Calculated properties

PBE gives Al2B3N5 [Cm] (-3% biaxial strain in the (001) plane) a lattice constant a of 5.607 Å, a lattice constant b of 2.591 Å, a lattice constant c of 11.70 Å, a density of 3.057 g/cm³, a mean distance to the nearest neighbour of 1.545 Å and a shortest distance from N to its first shell of neighbours of 1.463 Å.
PBE gives a 2D slab of hafnium tin sulfide HfSnS4 a lattice constant a of 3.664 Å, a lattice constant b of 6.440 Å, a mean distance to the nearest neighbour of 2.565 Å and a height between the outermost atoms of 2.927 Å.
r2SCAN predicts that the palladium nickel germanide PdNiGe2 [#26] has a lattice constant a of 3.502 Å, a lattice constant b of 6.074 Å, a lattice constant c of 5.533 Å, a density of 8.759 g/cm³, a mean distance to the nearest neighbour of 2.396 Å and a shortest distance from Ge to its first shell of neighbours of 2.370 Å.
PBEsol predicts that the lead scandium zirconium oxide PbSc2ZrO6 [#121] has a lattice constant a of 5.498 Å, a lattice constant c of 8.186 Å, a density of 6.500 g/cm³ and a mean distance to the nearest neighbour of 2.137 Å.
LDA gives the lithium tantalum niobium oxide Li2TaNbO6 [#148] (+0.8% uniaxial strain along [0001]) a lattice constant a of 5.088 Å, a lattice constant c of 13.75 Å, a density of 6.200 g/cm³, a mean distance to the nearest neighbour of 1.952 Å, a shortest distance from Nb to its first shell of neighbours of 1.970 Å and a longest distance from Nb to its first shell of neighbours of 1.970 Å.
Experimentally, Mg2As2O7 (C2/m) has a = 6.567, b = 8.524, c = 4.739 Å (X-ray diffraction, on the paper's own axes) and a density of 3.982 g/cm³ (thortveitite type, directly measured density). PBEsol gives thortveitite-type Mg2As2O7 a lattice constant a of 6.474 Å, a lattice constant b of 8.614 Å, a lattice constant c of 4.801 Å, a density of 3.945 g/cm³, a mean distance to the nearest neighbour of 1.766 Å and a β of the conventional cell of 102.5 °.
PBEsol gives Ga1 In1 P1 Sb1 [#160] a lattice constant a of 4.213 Å, a lattice constant c of 21.13 Å, a density of 5.174 g/cm³, a mean distance to the nearest neighbour of 2.552 Å, a shortest distance from In to its first shell of neighbours of 2.533 Å and a longest distance from In to its first shell of neighbours of 2.726 Å.
In the lab, unstrained Mg2LaNi9 (R-3m) shows a = 4.924, c = 23.875 Å (single crystal, single-crystal X-ray diffraction) and a density of 7.11 g/cm³. PBEsol gives Mg2LaNi9 [R-3m] (-1% biaxial strain in the (0001) plane) a lattice constant a of 4.785 Å, a lattice constant c of 23.59 Å, a density of 7.621 g/cm³, a mean distance to the nearest neighbour of 2.479 Å, a shortest distance from Ni to its first shell of neighbours of 2.366 Å and a longest distance from Ni to its first shell of neighbours of 2.449 Å.